{"compound": "Cd2 Fe1 Hg1 Te4", "space_group": "Pmm2", "system": "uniaxially strained by +2.25% along [010]", "method": "DFT (PBEsol)", "magnetization M [μB/atom]": 0.0}
{"compound": "Fe5 Tl1", "space_group": "P4/mmm", "method": "DFT (PBEsol)", "remark": "doubtful", "magnetization M [μB/atom]": 1.9}
{"compound": "Mn6RuPd", "space_group": "Pm-3", "system": "on the lattice of V6RuPd", "method": "DFT (r2SCAN)", "remark": "doubtful", "magnetization M [μB/atom]": 2.6}
{"compound": "5H-BaCrO3", "system": "in the BaVO3 lattice", "method": "DFT (r2SCAN)", "magnetization M [μB/atom]": 0.4}
{"compound": "CoCu3", "space_group": "P4/nmm", "method": "r²SCAN+rVV10", "magnetization M [μB/atom]": 0.4}
{"compound": "Co10 Ta1 Ti1", "space_group": "Pmmm", "method": "PBEsol+SOC", "magnetization M [μB/atom]": 0.9}
{"compound": "Ag1 Mn1 S2", "space_group": "P63/mmc", "method": "DFT (LDA)", "magnetization M [μB/atom]": 0.5}
{"compound": "Fe1 Ge2 O6 Zn1", "space_group": "R3", "method": "DFT (r2SCAN)", "magnetization M [μB/atom]": 0.4}
{"compound": "Fe6 Ga1 In1", "space_group": "P4/mmm", "system": "in the Fe6GaAl lattice", "method": "HSE12s", "magnetization M [μB/atom]": 2.2}
{"compound": "VGeO4", "space_group": "I41md", "method": "hybrid DFT (HSE06)", "magnetization M [μB/atom]": 0.2}
{"compound": "Co2 Cu1 Nb1", "space_group": "I4/mmm", "system": "in the MoCo2Cu lattice", "method": "DFT (PBEsol)", "magnetization M [μB/atom]": 0.0}
{"compound": "trirutile Ta2VO6", "method": "LDA+U", "remark": "not the ground state", "magnetization M [μB/atom]": 0.3}
{"compound": "Fe1 La1 O3", "space_group": "Imma", "system": "+1.6% biaxial (001) strain at constant perpendicular cell length", "method": "hybrid DFT (HSE06)", "magnetization M [μB/atom]": 1.0, "experiment": "unstrained Fe1 La1 O3 (orthorhombic perovskite, Pnma): saturation moment per atom = 0.0088 μB (single crystal, in a saturating field, weak ferromagnetic moment of canted antiferromagnet)"}
{"compound": "ZnNi5", "space_group": "P6/mmm", "method": "hybrid DFT (HSE06)", "magnetization M [μB/atom]": 0.5}
{"compound": "Fe3Ni2", "space_group": "P4/mmm", "system": "+1.6% uniaxial strain along [100]", "method": "DFT (PBEsol)", "magnetization M [μB/atom]": 1.7, "experiment": "unstrained Fe0.6Ni0.4 (alloy, Fm-3m): saturation moment per atom = 1.673 μB (5 K, SQUID magnetometry)"}
{"compound": "Mn1 S3 Se3 Sn2", "space_group": "Cm", "method": "rVV10", "magnetization M [μB/atom]": 0.3}
{"compound": "Ruddlesden–Popper La3Co2O7", "method": "r²SCAN+rVV10", "remark": "doubtful", "magnetization M [μB/atom]": 0.1}
{"compound": "Br6 Cd1 Cr1 K1", "space_group": "P312", "system": "+1% biaxial (0001) strain at constant perpendicular cell length", "method": "hybrid DFT (HSE06)", "magnetization M [μB/atom]": 0.3}
{"compound": "PrNiSi", "space_group": "I41md", "method": "HISS", "magnetization M [μB/atom]": 0.7}
{"compound": "Al3 Co4 Nb2", "space_group": "P-3m1", "method": "BEEF-vdW", "magnetization M [μB/atom]": 0.4}
{"compound": "MnCu4In", "space_group": "F-43m", "system": "spins parallel", "method": "AM05", "magnetization M [μB/atom]": 0.7}
{"compound": "Fe1 I1 O6 Rb1", "space_group": "P312", "system": "P = 20 GPa", "method": "DFT (r2SCAN)", "magnetization M [μB/atom]": 0.2}
{"compound": "CrNi3", "space_group": "I4/mmm", "method": "DFT (PBEsol)", "magnetization M [μB/atom]": 0.0}
{"compound": "Mn1 S6 Y2 Zr1", "space_group": "R3", "system": "UUD spin structure", "method": "GAM", "magnetization M [μB/atom]": 0.2}
{"compound": "Heusler Co2MnGa", "method": "r²SCAN-L", "magnetization M [μB/atom]": 1.0, "experiment": "saturation moment per atom = 1.012 μB (L21 full Heusler (Cu2MnAl type), magnetometry)"}
{"compound": "Cr1 Fe1 Ta2", "space_group": "P4/mmm", "method": "v2-sregTM", "magnetization M [μB/atom]": 0.1}
{"compound": "Cr1 La2 Mg1 O6", "space_group": "R-3", "system": "(0001) plane strained biaxially by +1.6%", "method": "MS1", "magnetization M [μB/atom]": 0.2}
{"compound": "S3 Se3 V2 Zn2", "space_group": "Pm", "method": "hybrid DFT (HSE06)", "magnetization M [μB/atom]": 0.2}
{"compound": "Fe2 Pt1", "space_group": "P-3m1", "system": "P = 20 GPa", "method": "BEEF-vdW", "magnetization M [μB/atom]": 2.0}
{"compound": "Ce1 Sn1", "space_group": "I41/amd", "method": "PBEsol+SOC", "magnetization M [μB/atom]": 0.2}
{"compound": "SrOsF6", "space_group": "R-3", "system": "on the lattice of BaOsF6", "method": "hybrid DFT (HSE06)", "magnetization M [μB/atom]": 0.2}
{"compound": "Mn3 Sn2", "space_group": "Pnma", "method": "HSE12", "magnetization M [μB/atom]": 2.6}